| Crystal | Theory | Yb spin magnetic moment ms [Bohr magnetons] | observed |
|---|---|---|---|
| pyrochlore Yb2Ti2O7 | SCAN | 0.89 | ordered moment 0.95 μB (for Yb, at 0.06 K, by neutron diffraction, on a powder) |